According to r2SCAN, Pb2SnGeP4 (space group I-4) (on the lattice of Cd2SnGeP4) has an average nearest-neighbor distance of 2.371 Å and a mean bond length between the Pb site and its 4 nearest neighbours of 2.699 Å.
According to LDA+U, Zn4SeTe3 (space group Pmm2) (remark: doubtful) has a directional harmonic mean hole mass ⟨1/m_h*⟩⁻¹ of 0.224 mₑ.
According to SCAN+rVV10, AlVO4 (space group F-43m) (at 1.5 GPa) has a calculated lowest direct band-gap energy E_dir of 3.979 eV.
Experiment gives unstrained BP (zinc blende, F-43m) a highest zone-centre phonon of 794 cm⁻¹ (300 K, Raman scattering). According to r2SCAN, wurtzite BP (+2% strain applied along the [11-20] axis) (remark: without LO-TO splitting) has an ω_max(Γ) of 809 1/cm.
According to PBEsol, GeS2 (space group I-42d) (at 6 GPa) (remark: doubtful: two programs disagree under PBEsol) has an orientation-averaged phonon thermal conductivity at 300 K of 4.812 W/m-K, a lattice thermal conductivity parallel to c (300 K) of 6.444 W/m-K and an average lattice thermal conductivity of the isotopically pure crystal at 300 K of 4.987 W/m-K.
According to r2SCAN, CdHgZn5S7 (space group R3m) has a m_e* of 0.18 mₑ.
At the r2SCAN level, Ba2CdO3 (space group P-3m1) shows an atomic volume of 18 Å³ per atom.
At the LDA level, LiMn3S4F2 (space group P-3m1) (-1% strain applied along the [11-20] axis) shows a net spin moment of 1.2 μ_B/atom.